First-principles data

Within HSE12s, Pd3CaB [No. 99] is found to have a V/N of 15.6 Å³ per atom. Within HSE06, CuIrLa [No. 187] is found to have a density of states within about 0.2 eV of the Fermi energy of 0.456 states/eV per atom and a Fermi velocity averaged over the Fermi surface of 5.046 10⁵ m/s. Measurements on LaFeO3 (Pnma) find a volume of 12.14 Å³/atom (275 K, diffraction). rhombohedral LaFeO3 [R-3c] was studied in SevenNet-0 (machine-learned potential), where its V/N equals 12.5 Å³ per atom. Ta [Im-3m] (-1% uniaxial strain along [001]) was studied in HSE06, where its density of states within about 0.2 eV of the Fermi energy equals 1.060 states/eV per atom and its Fermi velocity averaged over the Fermi surface equals 7.133 10⁵ m/s. Within SevenNet-l3i5 (machine-learned potential), CaGa2S2Se2 [Cccm] (on the lattice of SrGa2S2Se2) is found to have a lowest zone-centre optic mode frequency (negative when imaginary) of 33.26 1/cm. CsZnTlF4 [I4mm] was studied in r2SCAN, where its lowest zone-centre optic mode frequency (negative when imaginary) equals 36.44 1/cm. Within HSE03, ordered Sc3Si0.5Ge0.5C [No. 225] (+1.6% (001) biaxial strain) is found to have a V/N of 17.8 Å³ per atom. Within HSE06, Ga4CN2O [No. 121] (using the Al4CN2O cell parameters) is found to have a computed minimum vertical band gap of 3.403 eV. SnNb2 [No. 65] was studied in HSE06, where its formation energy per atom equals -0.18 eV/atom. SnInLiTe3Se [No. 1] was studied in PBE0-1/3, where its computed minimum vertical band gap equals 3.119 eV, its Voigt–Reuss–Hill shear modulus equals 12.71 GPa, its Hill-averaged Young's modulus equals 31.55 GPa, its Poisson's ratio from the Hill-averaged bulk and shear moduli equals 0.241, its speed of sound (longitudinal, polycrystalline) equals 2.725 km/s and its shear sound speed (polycrystalline) equals 1.592 km/s. KYTe2 [R3m] was studied in optB88-vdW (remark: doubtful: it includes the strain energy of another functional's geometry), where its formation energy per atom equals -1.48 eV/atom. Al4Ti2Hf [No. 139] was studied in PET-OMAD-S (machine-learned potential) (remark: without LO-TO splitting), where its highest Γ-point phonon frequency equals 401 1/cm. Within HSE06, Ga3BP4 [No. 38] is found to have a computed minimum vertical band gap of 1.571 eV. ordered SnPbSe0.5Te1.5 [No. 160] was studied in rVV10 (remark: doubtful), where its CBM effective mass equals 0.12 mₑ. Within r²SCAN+SOC, Fe2W [No. 227] is found to have a density of states within about 0.2 eV of the Fermi energy of 0.962 states/eV per atom, a largest on-site spin moment of 2.486 μB and a largest single-atom μ_orb (magnitude) of 0.081 μB. Within r²SCAN+rVV10, GeSc2STe3 [No. 160] (-1% (0001) biaxial strain) is found to have a unit-cell parameter a of 3.895 angstrom, a length of lattice vector c of 41.20 angstrom, a mass density of 5.314 g/cm³, a mean nearest-neighbour distance of 2.748 angstrom, a minimum first-shell distance around Sc of 2.706 angstrom and a longest Sc–X distance (X = first-shell neighbor) of 2.840 angstrom. TiGeSi2O8 [No. 71] was studied in r2SCAN, where its mass density equals 4.781 g/cm³, its mean nearest-neighbour distance equals 1.811 angstrom, its unit-cell parameter a equals 5.583 angstrom, its b equals 6.119 angstrom, its length of lattice vector c equals 6.195 angstrom and its mean interatomic distance between germanium and its 6 nearest neighbouring atoms equals 1.891 angstrom. CdAs2O6 [No. 162] was studied in r2SCAN, where its single-crystal elastic constant C33 equals 177.3 GPa, its single-crystal elastic constant C44 equals 46.13 GPa, its Poisson's ratio from the Hill-averaged bulk and shear moduli equals 0.301, its speed of sound (longitudinal, polycrystalline) equals 6.463 km/s, its shear sound speed (polycrystalline) equals 3.446 km/s and its θD from the mean sound velocity equals 513.4 K. Within HSE06, Ge7C [No. 8] is found to have a computed energy band gap of 0.00 eV. RbCsGeF4Br2 [No. 119] was studied in SevenNet-0 (machine-learned potential), where its formation energy per atom equals -2.19 eV/atom. Al2AsSb [I-42d] (-1.2% biaxial strain in the (001) plane) was studied in r2SCAN, where its lowest zone-centre optic mode frequency (negative when imaginary) equals 83.03 1/cm, its average lattice thermal conductivity at room temperature equals 43.04 W m⁻¹ K⁻¹, its lattice thermal conductivity κ⊥ (normal to c) at room temperature equals 43.21 W m⁻¹ K⁻¹, its c-axis κ_lat at room temperature equals 42.69 W m⁻¹ K⁻¹ and its isotopically pure lattice thermal conductivity κ_pure at room temperature, averaged over x, y and z equals 43.99 W m⁻¹ K⁻¹. Within MS-PBEl, CaCsP [No. 129] (2 GPa) is found to have a V/N of 33.8 Å³ per atom. MgPd3 [No. 166] was studied in AM05, where its density of states within about 0.4 eV of the Fermi energy equals 0.836 states/eV per atom. Within r2SCAN, Al5PtCo4 [No. 123] (shear strain of +2.25% between the [110] and [001] directions) is found to have a density of states within about 0.2 eV of the Fermi energy of 0.289 states/eV per atom, a strain-induced change in total energy of 2.411 meV/atom and a shearing stress (τ) of 2.940 GPa.